Within PBEsol+SOC, YCo3B2 (P6/mmm) is found to have a density of states N(E) averaged over approximately EF ± 0.2 eV of 0.561 states/eV per atom.

Within DFT (r2SCAN), Ag3TaSSe3 (R3m) (-2.25% biaxial strain in the (0001) plane) is found to have a mean atomic volume of 29 Å3/atom.

Within vdW-DF, Ca6GeO8 (Fm-3m) (remark: doubtful: it includes the strain energy of another functional's geometry) is found to have a formation energy per atom of -3.0 eV per atom.

Within r2SCAN+D3(BJ)-ATM, CaPdO3 (C2/m) is found to have a computed E_gap of 1.6 eV.

Within optB88-vdW, PdNi2AgSn2 (Cmmm) (+2.4% biaxial strain in the (100) plane) (remark: without LO-TO splitting) is found to have a maximum zone-center phonon frequency (no LO-TO splitting) of 219 1/cm.

CuAs (P-3m1) was studied in DFT-PBEsol, where its formation energy per atom equals 0.1 eV per atom.

Zr2Ni2Sn (Cmmm) (+1.5% biaxial strain in the (010) plane) was studied in hybrid DFT (HSE06), where its mean atomic volume equals 18 Å3/atom. When unstrained Zr2Ni2Sn (P4/mbm) is measured, the volume is 17.05 Å³/atom (diffraction).

Y2Rh2Cu (Immm) was studied in AM05 (remark: doubtful: it includes the strain energy of another functional's geometry), where its formation energy per atom equals -0.6 eV per atom.

Within PET-OMAD-S (machine-learned potential), Y2ZnSb (Amm2) is found to have a bulk modulus B0 of 63 GPa.

Within DFT (r2SCAN), GaScGe2O7 (C2) is found to have a ρ of 4.793 g/cm3, an avg. NN distance rNN of 1.799 Å, a unit cell dimension a of 6.383 Å, a cell length b of 8.508 Å, a c-axis length of 4.841 Å and a lattice angle β of the conventional cell of 101.3 degrees.

TiRu2RhAl2 (Cmmm) (+2.4% uniaxial strain along [010]) was studied in hybrid DFT (HSE06), where its computed E_gap equals 0.0 eV.

Within DFT-PBEsol, Zn4SbPN6 (Cm) is found to have a bulk modulus B0 of 163 GPa.